CaTi₄O₉ (calcium titanium oxide) (space group P4/n)
functional: DFT-r2SCAN
formation energy: -3.26 eV per atom

BaSr3Ti4O12 (space group P4/mmm)
functional: G0W0 with spin-orbit coupling
computed band gap: 3.56 eV
experiment: Ba0.25Sr0.75TiO3 (alloy, Pm-3m): band gap 3.4 eV (film, UV-vis spectrophotometry)